Within PBE, trigonal InAlPAs [P3m1] (-2.4% equibiaxial strain in (0001)) is found to have a cell volume per atom of 24.0 Å3/atom.
Within LDA, bridgmanite (MgSiO3) [Pnma] (-0.75% uniaxial strain along [100]) is found to have a cell volume per atom of 8.0 Å3/atom. Experimentally, unstrained MgSiO3 (Pnma) has a volume of 8.12 Å³/atom (diffraction).
trigonal gallium aluminum phosphide GaAlP₂ [P3m1] (+1.5% [112̄0] uniaxial strain) was studied in MS2, where its cell volume per atom equals 20.8 Å3/atom.
orthorhombic iron nickel boride Fe₃NiB₄ [Pmn2₁] (+0.75% equibiaxial strain in (100)) was studied in PBEsol, where its cell volume per atom equals 7.8 Å3/atom.
Within MACE-MPA-0 (machine-learned potential), orthorhombic HfSi₃O₈ [C222] is found to have a cell volume per atom of 10.1 Å3/atom.
orthorhombic Ga₃AlAs₃P [Amm2] was studied in GFN1-xTB (tight binding), where its cell volume per atom equals 23.0 Å3/atom.
Within PET-MAD-S 1.6 (machine-learned potential), triclinic silicon dioxide [P1] (-1% equibiaxial strain in (001)) is found to have a cell volume per atom of 16.8 Å3/atom. In experiments on unstrained SiO2 (P1), the volume is 14.74 Å³/atom (diffraction).
cubic cobalt diarsenide [Pa3̄] was studied in optB88-vdW, where its cell volume per atom equals 16.4 Å3/atom. Measurements on CoAs2 (P21/c) find a volume of 15.42 Å³/atom (diffraction).
Within rSCAN, Cd2SeTe [P-4m2] is found to have a cell volume per atom of 31.8 Å3/atom.
hexagonal niobium titanium sulfide NbTiS₄ [P6̄m2] was studied in LDA, where its cell volume per atom equals 17.9 Å3/atom.
Within PET-OMAD-S (machine-learned potential), cubic sodium antimonide NaSb₂ [Fd3̄m] is found to have a cell volume per atom of 29.2 Å3/atom.
Within SevenNet-l3i5 (machine-learned potential), tetragonal Cs₂CuPBr₆ [P4/mmm] is found to have a cell volume per atom of 31.2 Å3/atom.
Within LDA, cubic Ni-Cu-Sn compound Ni₂CuSn [F4̄3m] (P = 1.5 GPa) is found to have a cell volume per atom of 12.4 Å3/atom. Measurements on Ni2CuSn (Fm-3m) at ambient pressure find a volume of 13.05 Å³/atom (diffraction).
Within rev-vdW-DF2, hexagonal molybdenum vanadium telluride Mo₃VTe₈ [P6̄m2] (+1.5% equibiaxial strain in (0001)) is found to have a cell volume per atom of 25.7 Å3/atom.
monoclinic Sn₂SSe₃ [C2] was studied in PBE (remark: doubtful: it relaxed to a cell whose proportions differ from the given one's by over 8%), where its cell volume per atom equals 33.6 Å3/atom.
monoclinic TiNbGe₂Si₂ [C2] was studied in PBEsol, where its cell volume per atom equals 14.9 Å3/atom.